| compound | space group | system | theory | remark | ω_max(Γ) [1/cm] | measured |
|---|---|---|---|---|---|---|
| Ga2SeS | P-6m2 | -1% biaxial strain in the (0001) plane | PBE+D3(BJ) | without LO-TO splitting | 347 | unstrained GaSe0.5S0.5 (alloy, layered hexagonal, P63/mmc): highest zone-centre phonon = 340 cm⁻¹ (Raman spectroscopy) |
| Al4P2BiSb | Pmm2 | -2.4% uniaxial strain along [010] | GGA-PBEsol | without LO-TO splitting | 391 | - |
| rock-salt titanium(III) nitride | - | -3% biaxial strain in the (001) plane | DFT-LDA | without LO-TO splitting | 651 | - |
| rock-salt carborundum | - | +3.6% uniaxial strain along [111] | GFN1-xTB (tight binding) | without LO-TO splitting | 262 | unstrained SiC (3C (zinc blende), F-43m): highest zone-centre phonon = 797.5 cm⁻¹ (292 K, FTIR reflectance) |